Calculated properties

1. Mg2GeZn2O5 (R3m), using the Mg2CdZn2O5 cell parameters: HSEsol+SOC calculated smallest direct gap 1.709 eV
2. CsLiWO4 (I-4): GW (G0W0@r²SCAN) calculated smallest direct gap 6.901 eV
3. KBC (P-6m2): HSE06 calculated smallest direct gap 1.603 eV
4. In2Ga3Al2Sb7 (R3m): r²SCAN (remark: doubtful: the gap is so narrow that the bands may be crossed or inverted) calculated smallest direct gap 0.098 eV
5. Tl3VSe4 (I-43m): HSE06 calculated smallest direct gap 2.413 eV
6. KAsTe2 (R3m): evGW@r²SCAN calculated smallest direct gap 1.939 eV
7. NaLuSe2 (R-3m): r²SCAN calculated smallest direct gap 3.402 eV
8. NaMgBN2 (I-4m2), -2.25% [001] uniaxial strain: ωB97X calculated smallest direct gap 8.551 eV
9. alpha-SrSiO3 (C2/c), -0.8% biaxial strain in the (100) plane: LDA calculated smallest direct gap 4.631 eV
10. CdAsSe3 (R-3), using the CdPSe3 cell parameters: HSE06+D3(BJ) calculated smallest direct gap 2.051 eV
11. CuInSSe (I2_12_12_1): r²SCAN+D4 calculated smallest direct gap 0.234 eV [experiment: CuInSSe (alloy, I-42d): band gap = 1.2 eV]
12. Mg2PbSiSb4 (I-4), under biaxial strain of +1.6% in the (001) plane, other dimensions fixed: HSE06 calculated smallest direct gap 0.680 eV, energy relative to the unstrained cell 4.725 meV/atom, mean in-plane stress, positive in tension 1.397 GPa
13. MgSc2SiO6 (R-3): RS-DDH calculated smallest direct gap 7.415 eV
14. Zn4Pb2Se4TeS (Cm), using the Zn4Hg2Se4TeS cell parameters: HSE06 calculated smallest direct gap 1.235 eV
15. In2AlGaS6 (P1), on the lattice of In2AlGaSe6: DD-PBE0 calculated smallest direct gap 3.040 eV
16. InAl6N7 (R3m): HSE12s calculated smallest direct gap 2.644 eV
17. C6N4 (P21/c), at 0.5 GPa: HSE06+D3(BJ) calculated smallest direct gap 3.179 eV
18. Cd3Hg3S4Se2 (P3m1): N12-SX calculated smallest direct gap 0.544 eV
19. NbRu2Al (Fm-3m), +0.8% [001] uniaxial strain: HSE06 (remark: doubtful) calculated smallest direct gap 0.531 eV
20. SrZrN2 (P4/nmm), using the SrTiN2 cell parameters: GW (G0W0@PBE) calculated smallest direct gap 1.912 eV
21. Cd2HgZnS4 (R3m), +2% [1-100] uniaxial strain: evGW0@r²SCAN calculated smallest direct gap 1.508 eV
22. MgCdSi2P4 (I-4), +1.2% equibiaxial strain in (001): HSE06 calculated smallest direct gap 2.001 eV, energy relative to the unstrained cell 1.821 meV/atom, mean in-plane stress, positive in tension 1.141 GPa
23. rutile GeO2, under biaxial strain of -2.25% in the (110) plane, other dimensions fixed: mBJ calculated smallest direct gap 4.436 eV [experiment: unstrained GeO2 (rutile, P42/mnm): band gap = 4.6 eV (single crystal, spectroscopic ellipsometry)]
24. BaCuBSe3 (C2/m), at 6 GPa: HSE06 calculated smallest direct gap 1.377 eV
25. Ca2As2O7 (C2/m), using the Ca2Ta2O7 cell parameters: HISS calculated smallest direct gap 6.037 eV
26. BaAl2O4 (I41/a): HSE06 calculated smallest direct gap 4.176 eV [experiment: BaAl2O4 (P63): band gap = 5.8 eV (approximate)]
27. rock-salt CaSe: LDA+SOC calculated smallest direct gap 2.586 eV [experiment: smallest direct gap = 4.9 eV (NaCl structure, 2 K, at X)]
28. Cu2MgSnSSe3 (Cm), using the Cu2CdSnSSe3 cell parameters: r²SCAN+rVV10 calculated smallest direct gap 0.281 eV
29. RbCsZn2As2 (P-3m1): LDA calculated smallest direct gap 0.360 eV
30. In5P2As3 (Cm), at 6 GPa: HSE06 calculated smallest direct gap 1.206 eV [experiment: In5P2As3 (alloy, F-43m): band gap = 0.79 eV (film, 77 K, photoluminescence)]
31. MgAg2SiSe4 (I-42m), -3% uniaxial strain along [001]: r²SCAN calculated smallest direct gap 1.285 eV
32. Ca2ThS4 (Cmmm), -3% [001] uniaxial strain: HSE06 calculated smallest direct gap 3.553 eV